Calculated properties

| compound | symmetry | system | method | remark | atomic volume [Å^3/atom] | experiment |
|---|---|---|---|---|---|---|
| Ni₅PtFe₂ | Pmm2 | - | PBEsol | - | 11.3 | - |
| α-lithium oxide | - | - | WC | - | 8.4 | volume 8.26 Å³/atom (diffraction) |
| titanium orthosilicate (TiSiO₄) | P3̄m1 | - | r2SCAN | - | 20.2 | - |
| TiWO₄ | Cmmm | - | PBE | - | 11.0 | - |
| SnMo₃S₅Se₃ | P3m1 | - | GFN1-xTB (tight binding) | doubtful: it relaxed to a cell whose proportions differ from the given one's by over 8% | 18.2 | - |
| ordered Sn₀.₅Ge₀.₅P | R3m | - | MACE-MPA-0+D3(BJ) (machine-learned potential) | - | 25.1 | - |
| TiCoIrAl | Pmmm | - | PBE | - | 13.6 | - |
| ordered In₀.₂₅Ga₀.₇₅N | Cm | (100) biaxial strain, ε = -0.5% | CHGNet 0.3.0 (machine-learned potential) | - | 12.6 | - |
| fluorite-type lutetium dihydride | Fm3̄m | - | r2SCAN | - | 10.4 | volume 10.62 Å³/atom (diffraction) |
| antifluorite rubidium selenide | Fm3̄m | - | CHGNet 0.3.0 (machine-learned potential) | - | 44.4 | volume 42.97 Å³/atom (diffraction) |
| Sc₂Ge₂Se₅ | P3̄m1 | - | rev-vdW-DF2 | - | 23.4 | - |
| Ni₆SiGe₂ | P6̄ | - | PBE | - | 11.8 | - |
| manganese tetraboride (MnB₄) | Immm | non-spin-polarized | LDA | - | 7.0 | MnB4 (C2/m): volume 7.33 Å³/atom (diffraction) |
| Cu₂AsBr | R3m | - | MACE-MPA-0 (machine-learned potential) | doubtful: it relaxed to a cell whose proportions differ from the given one's by over 8% | 22.0 | - |
| PtPdEuAs₂ | P4/nmm | (001) biaxial strain, ε = +3% | PBE | - | 20.4 | - |
| LiAuSb | P4/nmm | - | PBEsol | - | 21.9 | - |